Computed values

Formula	Space group	Method	Remark	Volume [Å³ per atom]	observed
CuPbAsS3	Pmn2_1	HSE	-	23.5	volume = 22.49 Å³/atom (diffraction)
B2 RhY	Pm-3m	PET-OMat (a learned potential that was trained on PBE), at its own relaxed structure and not DFT's	-	20.2	volume = 19.77 Å³/atom (diffraction)
trigonal Cs3Sb2Cl9	P321	revPBE	-	40.6	volume = 33.68 Å³/atom (diffraction)
Heusler SnTiPd2	-	rev-vdW-DF2	-	16.6	-
titanite-type CaSi2O5	-	PBEsol, at 300 K with vibrations, on the crystal relaxed again in that	-	10.2	volume = 10.00 Å³/atom (diffraction)
gamma-InSe	-	RPBE	it relaxed far from the starting structure	39.0	-
ThOTe	P4/nmm	optB88-vdW	-	22.0	volume = 21.47 Å³/atom (diffraction)
CaBi2	Cmcm	RPBE	-	32.7	volume = 30.82 Å³/atom (diffraction)
K3SbS4	Cmc2_1	rVV10	-	28.6	volume = 29.12 Å³/atom (diffraction)
orthorhombic OsB2	Pmmn	vdW-DF2	-	9.7	volume = 9.18 Å³/atom (diffraction)
C14 Os2Y	-	PET-MAD (a learned potential that was trained on r2SCAN), at its own relaxed structure and not DFT's	-	17.9	-
Na2B8O13	P2_1/c	MS2	-	10.6	volume = 10.60 Å³/atom (diffraction)
wolframite-type MoMnO4	-	LDA	-	9.5	MoMnO4 (C2/m): volume = 14.23 Å³/atom (diffraction)
α-AgGaO2	R-3m	r2SCAN+D4	-	11.8	AgGaO2 (Pna21): volume = 13.59 Å³/atom (293 K, diffraction)
CrCl3	C2/m	BEEF-vdW	-	24.6	CrCl3 (P3212): volume = 22.60 Å³/atom (diffraction)
LaB6	Pm-3m	GGA-PBEsol	-	10.1	volume = 10.26 Å³/atom (diffraction)
tetragonal scheelite VBiO4	I4_1/a	r2SCANh	-	12.6	VBiO4 (Pbcn): volume = 13.44 Å³/atom (diffraction)
TbB4	P4/mbm	PBE0	-	10.1	volume = 10.22 Å³/atom (diffraction)
WCl4	C2/m	SCAN	-	24.2	-
AgGdGe	P-62m	r²SCAN	-	21.1	volume = 20.92 Å³/atom (diffraction)
portlandite (CaO2H2)	-	HSE06+D3	-	10.4	volume = 11.04 Å³/atom (diffraction)
cubic perovskite KMnF3	Pm-3m	revPBE+D3	-	15.5	volume = 14.68 Å³/atom (240 K, diffraction)
CaFe2O4-type In2SrO4	-	AM05	-	13.3	volume = 13.10 Å³/atom (diffraction)
trigonal Se	-	revPBE+D3	-	23.4	volume = 27.26 Å³/atom (diffraction)